{"compound": "Zn2SiTe4", "space_group": "I-4", "method": "r2SCAN", "mean atomic volume [Å³/atom]": 29.8}
{"compound": "Ti6Re5Sn", "space_group": "Immm", "method": "r2SCAN", "mean atomic volume [Å³/atom]": 15.5}
{"compound": "Y2O2Se", "space_group": "P-3m1", "method": "r2SCAN", "mean atomic volume [Å³/atom]": 17.3}
{"compound": "TiVO3", "space_group": "R3c", "method": "r2SCAN", "mean atomic volume [Å³/atom]": 10.2}
{"compound": "Y3Pd3Sb4", "space_group": "I-43d", "method": "r2SCAN+rVV10", "mean atomic volume [Å³/atom]": 23.1}
{"compound": "Sc2CS", "space_group": "R-3m", "method": "r2SCAN", "mean atomic volume [Å³/atom]": 15.3}
{"compound": "TiAl2Si", "space_group": "I4/mmm", "method": "r2SCAN", "mean atomic volume [Å³/atom]": 14.9}
{"compound": "chalcopyrite BeSnAs2", "space_group": "I-42d", "method": "r2SCAN", "mean atomic volume [Å³/atom]": 22.2}
{"compound": "Ta2B", "space_group": "I4/mcm", "method": "r2SCAN", "mean atomic volume [Å³/atom]": 13.6, "experiment": "volume = 13.56 Å³/atom (diffraction)"}
{"compound": "B35 CoSn", "method": "r2SCAN", "mean atomic volume [Å³/atom]": 17.1}
{"compound": "DyNbO4", "space_group": "I41/a", "method": "HSE06", "mean atomic volume [Å³/atom]": 12.3}
{"compound": "orthorhombic Ba2TmCu3O7", "method": "PBEsol", "mean atomic volume [Å³/atom]": 12.8}